Simulation summary

| Compound | Symmetry | Case | measured | Functional | Remark | Result |
|---|---|---|---|---|---|---|
| Al$_{2}$As$_{2}$BiGa | P3m1 | - | - | PET-OMAD-S (machine-learned potential) | - | C$_{44}$ 24.61 GPa; Poisson's ratio (Voigt–Reuss–Hill average) 0.291; polycrystalline longitudinal sound velocity 4.130 km/s; shear sound speed (polycrystalline) 2.241 km/s; Debye characteristic temperature from elastic data 252.6 K |
| MgPbSSe | P4/mmm | - | - | PET-OMat-S (machine-learned potential) | - | C$_{44}$ 22.17 GPa |
| L12 FePd$_{3}$ | Pm$\bar{3}$m | - | C44 = 90 GPa (L12 ordered (Cu3Au type), 80 K), ordered moment = 2.72 μB (Cu3Au type, for Fe, ordered state) | DFT (PBEsol) | - | C$_{44}$ 106.3 GPa; largest single-site spin moment (m$_{max}$) 3.244 μB; Poisson's ratio (Voigt–Reuss–Hill average) 0.330; polycrystalline longitudinal sound velocity 5.207 km/s; shear sound speed (polycrystalline) 2.625 km/s; Debye characteristic temperature from elastic data 363.8 K |
| ordered W$_{0.5}$Mo$_{0.5}$Al$_{5}$ | P312 | - | - | SevenNet-l3i5 (machine-learned potential) | - | C$_{44}$ 36.52 GPa |
| rock-salt HfN | Fm-3m | - | C44 = 150 GPa (295 K, neutron scattering), Poisson's ratio = 0.28 (sound velocity), Debye temperature = 421 K (B1, calorimetric, computed per mole of metal atoms only, low-temperature specific heat) | DFT (PBEsol) | - | C$_{44}$ 125.9 GPa; Poisson's ratio (Voigt–Reuss–Hill average) 0.254; polycrystalline longitudinal sound velocity 6.085 km/s; shear sound speed (polycrystalline) 3.493 km/s; Debye characteristic temperature from elastic data 513.7 K |
| Ba$_{2}$BiNbO$_{6}$ | P4/mmm | - | - | SevenNet-l3i5 (machine-learned potential) | - | C$_{44}$ 37.62 GPa |
| Ag | - | - | C44 = 46 GPa (single crystal, 300 K), Poisson's ratio = 0.38 (bulk), longitudinal speed of sound = 3.7 km/s, transverse speed of sound = 1.59 km/s (293 K, isotropic solid), Debye temperature = 215 K (fcc, 298 K) | revPBE | - | C$_{44}$ 43.72 GPa; Poisson's ratio (Voigt–Reuss–Hill average) 0.357; polycrystalline longitudinal sound velocity 3.448 km/s; shear sound speed (polycrystalline) 1.625 km/s; Debye characteristic temperature from elastic data 205.4 K |
| β-Sn | I4$_{1}$/amd | - | C44 = 21.9 GPa (β, 301 K), shear modulus = 18 GPa, Young's modulus = 44 GPa (β (tetragonal)), Poisson's ratio = 0.33 (293 K, annealed) | DFT (PBEsol) | - | C$_{44}$ 22.07 GPa; Hill-averaged shear modulus G$_{H}$ 14.42 GPa; Hill-averaged Young's modulus 39.91 GPa; Poisson's ratio (Voigt–Reuss–Hill average) 0.384 |
| fcc H$_{2}$V | - | - | - | DFT (PBE) | - | C$_{44}$ 96.28 GPa; Poisson's ratio (Voigt–Reuss–Hill average) 0.276; polycrystalline longitudinal sound velocity 7.969 km/s; shear sound speed (polycrystalline) 4.436 km/s; Debye characteristic temperature from elastic data 799.6 K |
| C$_{2}$GaV | R3m | - | - | MACE-MPA-0 (machine-learned potential) | - | C$_{44}$ 47.90 GPa; Poisson's ratio (Voigt–Reuss–Hill average) 0.336; polycrystalline longitudinal sound velocity 6.979 km/s; shear sound speed (polycrystalline) 3.466 km/s; Debye characteristic temperature from elastic data 505.1 K |
| AlBa$_{2}$O$_{6}$Ta | P4/mmm | - | - | SevenNet-l3i5+D3(BJ) (machine-learned potential) | - | C$_{44}$ 115.6 GPa; Poisson's ratio (Voigt–Reuss–Hill average) 0.234; polycrystalline longitudinal sound velocity 6.308 km/s; shear sound speed (polycrystalline) 3.717 km/s; Debye characteristic temperature from elastic data 521.1 K |
| TiNbN2 | P-6m2 | - | - | PET-OMAD-S (machine-learned potential) | - | C$_{44}$ 136.9 GPa; Poisson's ratio (Voigt–Reuss–Hill average) 0.243; polycrystalline longitudinal sound velocity 8.511 km/s; shear sound speed (polycrystalline) 4.960 km/s; Debye characteristic temperature from elastic data 758.2 K |
| ScYAlN3 | P3m1 | - | - | MACE-MPA-0 (machine-learned potential) | - | C$_{44}$ 111.6 GPa; Poisson's ratio (Voigt–Reuss–Hill average) 0.252; polycrystalline longitudinal sound velocity 8.172 km/s; shear sound speed (polycrystalline) 4.706 km/s; Debye characteristic temperature from elastic data 688.2 K |
| Pt | - | - | C44 = 73.4 GPa (single crystal, 300 K, inelastic X-ray scattering) | DFT (PBEsol) | - | C$_{44}$ 79.85 GPa |
| Bi$_{2}$Sb$_{2}$SnTe$_{7}$ | P$\bar{3}$m1 | - | - | PBE+D3(BJ) | - | C$_{44}$ 40.86 GPa |
| GaIn$_{2}$Sb$_{3}$ | I$\bar{4}$m2 | - | - | PBEsol+D3 | doubtful | C$_{44}$ 28.16 GPa; Poisson's ratio (Voigt–Reuss–Hill average) 0.307; hardness (Vickers, empirical estimate) 3.228 GPa; polycrystalline longitudinal sound velocity 3.682 km/s; shear sound speed (polycrystalline) 1.943 km/s; Debye characteristic temperature from elastic data 202.7 K |
| Ti | Fm-3m | - | Ti (P63/mmc): Poisson's ratio = 0.34 (>99% pure), longitudinal speed of sound = 6.16 km/s, transverse speed of sound = 3.1 km/s (isotropic); Ti (phase not stated): Debye temperature = 420 K (calorimetric, from low-temperature heat capacity) | revPBE | - | C$_{44}$ 59.67 GPa; Poisson's ratio (Voigt–Reuss–Hill average) 0.346; polycrystalline longitudinal sound velocity 5.785 km/s; shear sound speed (polycrystalline) 2.806 km/s; Debye characteristic temperature from elastic data 359.7 K |
| CdLiMgPd | F$\bar{4}$3m | - | - | DFT (PBE) | - | C$_{44}$ 46.16 GPa; Poisson's ratio (Voigt–Reuss–Hill average) 0.343 |
| wurtzite GaP | P6$_{3}$mc | - | GaP (F-43m): Poisson's ratio = 0.31 (single crystal), Knoop hardness = 9.5 GPa, longitudinal speed of sound = 6.32 km/s (298 K), transverse speed of sound = 3.75 km/s; GaP (zincblende, F-43m): Debye temperature = 456 K | GFN1-xTB (tight binding) | - | C$_{44}$ 30.94 GPa; Poisson's ratio (Voigt–Reuss–Hill average) 0.269; hardness (Vickers, empirical estimate) 5.713 GPa; polycrystalline longitudinal sound velocity 5.679 km/s; shear sound speed (polycrystalline) 3.194 km/s; Debye characteristic temperature from elastic data 374.5 K |
| Ba$_{2}$BiO$_{6}$Sc | P4/mmm | - | - | MACE-MPA-0 (machine-learned potential) | - | C$_{44}$ 57.81 GPa |
| ordered Hg$_{0.5}$Zn$_{0.5}$Se | P3m1 | P3m1-type order, 38% pairs of dissimilar atoms | - | PET-OMAD-S+D3(BJ) (machine-learned potential) | - | C$_{44}$ 16.45 GPa; highest Gamma-point phonon wavenumber of the calculated cell 235.4 cm⁻¹; energy per atom referenced to the P3m1-ordered phase with 25% unlike pairs -0.189 meV atom⁻¹; Poisson's ratio (Voigt–Reuss–Hill average) 0.361; polycrystalline longitudinal sound velocity 3.428 km/s; shear sound speed (polycrystalline) 1.599 km/s |
| CoH$_{5}$LiSc | P4/nmm | - | - | PET-OMat-S (machine-learned potential) | - | C$_{44}$ 26.71 GPa; Poisson's ratio (Voigt–Reuss–Hill average) 0.230; polycrystalline longitudinal sound velocity 5.862 km/s; shear sound speed (polycrystalline) 3.471 km/s; Debye characteristic temperature from elastic data 565.7 K |
| CoCu | P$\bar{6}$m2 | - | - | SevenNet-0 (machine-learned potential) | - | C$_{44}$ 37.55 GPa; Poisson's ratio (Voigt–Reuss–Hill average) 0.349; polycrystalline longitudinal sound velocity 4.828 km/s; shear sound speed (polycrystalline) 2.326 km/s; Debye characteristic temperature from elastic data 345.5 K |
| Br$_{2}$CdHgI$_{2}$ | P$\bar{4}$m2 | - | - | PET-OMAD-S+D3(BJ) (machine-learned potential) | - | C$_{44}$ 6.97 GPa |